First-principles data

Li3AlN2 (lithium aluminum nitride) in I-42d, no. 122 by r²SCAN -> ΔEf -0.95 eV/atom; vs experiment: Li3AlN2 (Ia-3): formation enthalpy = -567.8 kJ/mol (high-temperature oxide melt drop solution calorimetry)
chromium niobium fluoride CrNbF6 in I4/m, no. 87 by r2SCAN+U -> mean atomic volume 16.3 Å^3/atom; vs experiment: CrNbF6 (I4/mmm): volume = 16.22 Å³/atom (293 K, diffraction)
intermetallic Ba2CuAgBi2 in P-6m2, no. 187 by HSE -> calculated band gap Eg 0.00 eV
sodium lithium lead oxide Na2Li2PbO4 in C2, no. 5 by r²SCAN -> ΔEf -1.63 eV/atom
manganese fluoride Mn2F5 in C2, no. 5 by r2SCAN+U -> maximum atomic magnetic moment μ_max 4.04 Bohr magnetons, saturation magnetisation μ_0M_s 0.00 T, FM stabilisation energy against the most favourable competing order -10 meV per magnetic atom
RaTiO3 in P63/mmc by r²SCAN -> ΔEf -3.20 eV/atom
LiGdS2 in I41/amd by r²SCAN -> ΔEf -2.07 eV/atom
Ca2Be3SiAs2 in P63/mmc, no. 194 by r²SCAN -> modulus of elasticity in shear 56 GPa, E-modulus 133 GPa
potassium lithium gallium phosphide K2LiGaP2 in Ibam, no. 72 by GGA-PBE -> mean atomic volume 23.7 Å^3/atom
cerium uranium oxide CeU2O7 in Imm2, no. 44 by r2SCAN+U -> mass per unit volume 10.02 g/cm^3, formation energy ΔEcp relative to the most competing phases 213 meV per atom
Ca2Eu3Br4F6 in I4mm by r2SCAN+rVV10 -> calculated lowest direct bandgap 1.13 eV
BiCuF6 in R-3 by r²SCAN -> ΔEf -2.05 eV/atom